Computed values

Compound	Symmetry	Case	experimental value	Functional	Result
trigonal Te	P3121	+0.75% uniaxial strain along [11-20]	unstrained Te (P3121): volume = 33.94 Å³/atom (diffraction)	PBE+rVV10L	V/N 33.5 Å³ per atom
Heusler AlTaRu₂	Fm3̄m, No. 225	-	-	AM05+SOC	average DOS within approximately ±0.2 eV of the Fermi level 0.037 states/eV per atom
TiSi₄C₅	Imm2, No. 44	-	-	PET-MAD-S 1.6 (machine-learned potential)	softest optical mode frequency at q = 0 (negative if unstable) 188.1 cm^-1
ordered Cd₀.₅Hg₀.₅S	P4̄m2, No. 115	-0.75% equibiaxial strain in (001)	-	GW (G0W0@PBE)	calculated bandgap 0.72 eV